| Compound | Symmetry | System | observed | Theory | Remark | Result |
|---|---|---|---|---|---|---|
| hexagonal W₃Te₄ | P6₃/m | on the lattice of Nb3Te4 | - | HSE | - | DOS near E_F (about ±0.4 eV) 0.547 states/eV per atom |
| hexagonal CsCdSb | P6₃/mmc | - | - | r²SCAN | - | volume 40.9 Å³/atom |
| L12 Pt₃Pb | - | - | - | PET-MAD-S 1.6 (machine-learned potential) | without LO-TO splitting | highest Γ-point phonon frequency 142 cm-1 |
| rhombohedral KAlC₂O₆ | R3̄ | - | - | GGA-PBEsol | - | Voigt–Reuss–Hill shear modulus 37.79 GPa; modulus of elasticity (Hill average) 95.00 GPa; elastic modulus C11 196.5 GPa; elastic modulus C12 36.63 GPa; elastic modulus C13 38.82 GPa |
| rhombohedral RbIrSe₂ | R3m | - | - | PET-OMat-S (machine-learned potential) | without LO-TO splitting | highest Γ-point phonon frequency 208 cm-1 |
| orthorhombic SbAu₃ | Pmmn | - | - | AM05 | - | theoretical electronic band gap 0.00 eV |
| monoclinic La₄S₂TeSeH₄ | C2/m | +2.4% biaxial strain in the (001) plane, other dimensions held | - | r²SCAN | - | minimum optical phonon frequency ω_min at the Γ point (imaginary modes negative) 76.93 cm-1; ⟨ε_∞⟩ 7.173; directionally averaged long-wavelength refractive index 2.678 |
| Cs3Rb3Cl2Br4 | C2 | - | - | optB88-vdW | - | theoretical electronic band gap 4.34 eV |
| kesterite copper zinc germanium sulfide | I4̄ | - | - | RPA@r²SCAN | - | formation energy -0.66 eV/atom |
| Ba2AlTe4 | P21/m | - | - | GAM | - | volume 40.2 Å³/atom |
| CaCoOS | Cmc21 | +1.5% shear strain between [010] and [100] | unstrained CaCoOS (P63mc): ordered moment 2.72 μB (for Co, 8 K, neutron powder diffraction) | r²SCAN+rVV10 | - | largest local magnetic moment (spin contribution) 2.240 μB; E_strain 0.455 meV per atom; shearing stress 0.592 GPa |
| monoclinic InGeSn₄Te₆ | C2/m | - | - | TM | - | theoretical electronic band gap 0.00 eV |
| Hf3Sn | Pm-3n | - | - | r²SCAN+D3(BJ)+SOC | - | theoretical electronic band gap 0.00 eV |
| L12 VPt₃ | - | +1.5% uniaxial strain along [001] | - | WC | doubtful | avg. Fermi velocity v_F 2.416 10⁵ m/s |
| tetragonal HfTa₂N | P4/nmm | - | - | vdW-DF-cx | - | theoretical electronic band gap 0.00 eV |
| tetragonal HfNbSi₂As₂ | P4mm | - | - | PET-OMat-S (machine-learned potential) | - | Voigt–Reuss–Hill shear modulus 78.76 GPa; modulus of elasticity (Hill average) 196.8 GPa; elastic modulus C11 227.3 GPa; elastic modulus C12 80.23 GPa; elastic modulus C13 81.73 GPa; elastic modulus C33 235.9 GPa |
| orthorhombic YCoAl₂ | Cmcm | +0.5% uniaxial strain along [100] | - | HSE | without LO-TO splitting | highest Γ-point phonon frequency 344 cm-1 |
| orthorhombic CsPS₃ | Immm | - | - | HSE | - | formation energy -0.80 eV/atom |
| CuHg2GaTe4 | I-42m | - | - | GGA-PBEsol | - | volume 30.4 Å³/atom |
| hexagonal vanadium disilicide | - | +1% biaxial strain in the (11-20) plane | - | HSE | without LO-TO splitting | highest Γ-point phonon frequency 434 cm-1 |
| Pd2Si | P-62m | - | - | r²SCAN | - | DOS near E_F (about ±0.2 eV) 0.192 states/eV per atom |
| orthorhombic YNi₄Ge | Cmmm | - | - | r²SCAN | - | volume 13.7 Å³/atom |
| orthorhombic ZrInSb₂ | Amm2 | - | - | HSE | - | DOS near E_F (about ±0.2 eV) 0.245 states/eV per atom; avg. Fermi velocity v_F 8.495 10⁵ m/s |
| hexagonal Mo₄SiC₂P | P6̄m2 | - | - | r²SCAN | - | volumetric mass density 7.607 g/cm³; mean distance to the closest neighbouring atom 2.246 Å; a-axis lattice constant 3.150 Å; unit cell dimension c 11.86 Å; ⟨d_NN⟩ (Mo site, 3-fold coordination) 2.137 Å |
| orthorhombic ZrAl₂Si | Cmcm | - | - | PET-MAD-S 1.6 (machine-learned potential) | - | minimum optical phonon frequency ω_min at the Γ point (imaginary modes negative) 103.5 cm-1 |
| orthorhombic CsLi₂Sb | Pmmn | - | - | GGA-PBEsol | - | electron effective mass m* 0.24 m_0 |
| orthorhombic TaRh₂ | Cmmm | - | - | r²SCAN | - | minimum optical phonon frequency ω_min at the Γ point (imaginary modes negative) 86.68 cm-1 |
| InGa5N4As2 | P1 | - | - | PET-OMat-S (machine-learned potential) | - | Voigt–Reuss–Hill shear modulus 57.08 GPa; modulus of elasticity (Hill average) 145.3 GPa; largest normal-mode wavenumber at the simulation cell's Brillouin-zone center 560.5 cm-1; E_mix (ref. In₃N₂As and Ga₃N₂As, both Imm2) 5.926 meV per atom; polycrystalline Poisson's ratio ν (Hill average) 0.272; empirical Vickers hardness estimate 8.619 GPa |
| Ag6As2O6SeS | R3 | - | - | r²SCAN | - | a-axis lattice constant 8.808 Å; unit cell dimension c 12.51 Å; volumetric mass density 5.949 g/cm³; mean distance to the closest neighbouring atom 1.927 Å |
| tetragonal zirconium monosulfide (ZrS) | P4/nmm | -0.8% biaxial strain in the (110) plane | unstrained ZrS (P4/nmm): volume 19.88 Å³/atom (diffraction) | PET-OMat-S (machine-learned potential) | - | volume 17.8 Å³/atom |
| monoclinic VIr | C2/m | - | - | GGA-PBEsol | - | DOS near E_F (about ±0.4 eV) 1.068 states/eV per atom |
| ilmenite-type MgGeO3 | R-3 | -3% uniaxial strain along [0001], other dimensions held | - | rigid-ion Morse (force field) | - | E_strain 8.941 meV per atom; applied uniaxial stress (σ > 0 for tension) -9.878 GPa |